First-principles data

With hybrid DFT (HSE06), we obtain for MgHgO2 (space group R-3m) an atomic volume of 13.4 Å3/atom. Calculations on YCu2Ge2 (space group I4/mmm, no. 139) with r2SCAN+rVV10 yield a charge-current spin polarization Pj (majority spin positive) of 0.00 %, a √⟨v_F²⟩ of 8.03 10⁵ m/s, a minimum plasma frequency over all directions of 4.41 eV, a ρλ of 18.3 10⁻¹⁶ Ω m², a (ρλ)_min (best transport axis) of 17.9 10⁻¹⁶ Ω m² and a resistivity scaling figure of merit ρ0 × λ (worst axis) of 18.6 10⁻¹⁶ Ω m². With hybrid DFT (HSE06), we obtain for Cu2BeGeSe4 (space group I-4) a calculated Eg^dir of 1.45 eV. As measured, CdFe2O4 (Fd-3m) has a highest zone-centre phonon of 644 cm⁻¹ (powder, Raman). Calculations on spinel CdFe2O4 (space group Fd-3m) with hybrid DFT (HSE06) yield a maximum phonon frequency ω_max at Γ (HSE06, no NAC) of 677 cm-1, a HSE06 IIR of the most intense line of 3746 km/mol per formula unit, a HSE06 total integrated infrared absorption intensity per unit volume of 73.02 km/mol per Å³, a strongest IR line intensity normalized to the sum of all IR intensities, calculated with HSE06 of 62 % and a wavenumber of the most intense infrared band calculated with HSE06 of 284 cm-1.